Calculated properties

With CHGNet 0.3.0 (machine-learned potential), we obtain for the (11-20) surface of BaCaF4 (R-3m) (4.2 Å film) a specific surface energy of 0.3 J/m².
With GGA-PBEsol, we obtain for the (001) surface of Ni2Cu3 (C2/m) (3.9 Å film) a work function of 4.7 eV.
Calculations on ordered KBa1.5SrCa0.5 (R3m) with PET-OMAD-S (machine-learned potential) yield a G_Hill of 3.74 GPa, a polycrystalline Young's modulus (Hill) of 9.70 GPa, an elastic stiffness coefficient c11 of 14.79 GPa, an elastic stiffness coefficient c12 of 5.82 GPa, an elastic stiffness coefficient c13 of 3.66 GPa and an elastic stiffness coefficient c33 of 16.44 GPa.
Calculations on the (010) ordered Cd0.4Hg0.6Se0.4Te0.6 surface (Cm) (9.2 Å film) with r²SCAN yield a specific surface energy of 0.2 J/m².
When Si3N4 (P63/m) is measured, the electronic permittivity is 4 and the refractive index is 2.05 (β, at 589 nm, least principal value, depends strongly on additives or impurities). With GGA-PBE, we obtain for beta-silicon nitride an average high-frequency dielectric constant of 4.281, a static refractive index n(0) averaged over directions of 2.069 and a birefringence (ne − no) of 0.020.
With r²SCAN, we obtain for the (11-20) surface of Al2GaP2As (P3m1) (5.9 Å film) a calculated minimum direct energy gap of 0.752 eV.
Calculations on the (010) NbWMo surface (Fmm2) (6.8 Å film) with GGA-PBE yield a density of states within about 0.2 eV of the Fermi energy of 1.010 states/eV per atom.
With GGA-PBE, we obtain for the (001) calcium iodide surface (Pnnm) (11.4 Å film) (remark: doubtful: it includes the strain energy of another functional's geometry) a specific surface energy of 0.2 J/m².
With GGA-PBE, we obtain for the (111) L12 AuAg3 surface (Pm-3m) (9.6 Å film) (remark: doubtful) a density of states within about 0.2 eV of the Fermi energy of 0.236 states/eV per atom.
With GGA-PBE, we obtain for Sr3Zr2RuO9 (P-3m1) a density of states within about 0.4 eV of the Fermi energy of 0.199 states/eV per atom, a spin polarisation near the Fermi level of -75.16 % and a largest single-site spin moment (m_max) of 1.407 μ_B.
With GGA-PBE, we obtain for MgZn2O3 (Immm) an average volume per atom of 10 Å³/atom.
Calculations on a neutral Te vacancy (next to 4 Mg) in Mg3MnTe4 (P-4m2) (32-atom cell, from the pure elements) with DFT-LDA (remark: doubtful: it includes the strain energy of another functional's geometry) yield a formation enthalpy of 3.9 eV.
Calculations on the (010) surface of GeSi2N4 (P21/m) (5.9 Å film) with GGA-PBE yield an electron affinity χ of 4.5 eV.
Calculations on a sheet of V2TaNbAs4Br4 with GGA-PBEsol yield a total magnetic moment per atom of 0.2 μB per atom.
With PET-OMAD-S (machine-learned potential), we obtain for VTaC2 (P4/mmm) a bulk elastic modulus of 298 GPa.
Experimentally, WS2 (P63/mmc) has a band gap of 1.3 eV (approximate). With PBE+D3(BJ), we obtain for 2H-WS2 (P63/mmc) a calculated maximum bandgap in the neighbourhood of the Fermi energy of 0.874 eV and a calculated energy gap between occupied and unoccupied states of 0.874 eV.